Calculated properties

When MnAl12 (space group Im-3) is calculated with vdW-DF, the DOS near E_F (about ±0.4 eV) is 0.290 states/eV per atom.
We ran r2SCAN+rVV10 on CO2 (space group P4_2/mnm) (relaxed from P41212) and found that its enthalpy of formation is -1.40 eV per atom.
When Ca5Au4Al (space group P4/mmm) (constrained to the Ca5Au4In lattice) is calculated with WC, the DOS near E_F (about ±0.2 eV) is 0.708 states/eV per atom.
When HfOI2 (space group R3m) (at 0.5 GPa) is calculated with rev-vdW-DF2, the median photon energy of the optical transitions is 4.540 eV.
When 2H-CuAlO2 (space group P63/mmc) is calculated with hybrid DFT (HSE06), the mean atomic volume is 10.0 Å^3/atom. As measured, it has a volume of 9.99 Å³/atom (diffraction).
When Ca2BiInS5 (space group Cmc21) (at 6 GPa) is calculated with hybrid DFT (HSE06), the calculated electronic band gap is 2.39 eV.
When AgCu2BiF8 (space group I-4) is calculated with DFT (PBEsol), the mean atomic volume is 13.3 Å^3/atom.
We ran GW (G0W0@r2SCAN) on Zn2SnPbW2O12 (space group P-3) and found that its calculated direct band gap is 2.573 eV.
We ran PET-OMat-S (machine-learned potential) on Sc3As2Se (space group P6_3/mmc) and found that its enthalpy of formation is -1.49 eV per atom.
When Fe14AlGe (space group Cmmm) is calculated with DFT (PBEsol), the DOS near E_F (about ±0.4 eV) is 0.978 states/eV per atom, the spin polarization near the Fermi level is 7.06 %, the shear modulus (VRH average) is 91.35 GPa, the Young's modulus (Voigt–Reuss–Hill average) is 233.2 GPa, the max. atomic spin moment m_s is 2.334 Bohr magnetons and the Hill-averaged Poisson ratio is 0.276.
When SrPdAgAsSb (space group P4/nmm) is calculated with r2SCAN+SOC, the mean atomic volume is 23.1 Å^3/atom.
When Ga4Al4P5As3 (space group P3m1) is calculated with PET-OMat-S (machine-learned potential), the mean atomic volume is 21.9 Å^3/atom.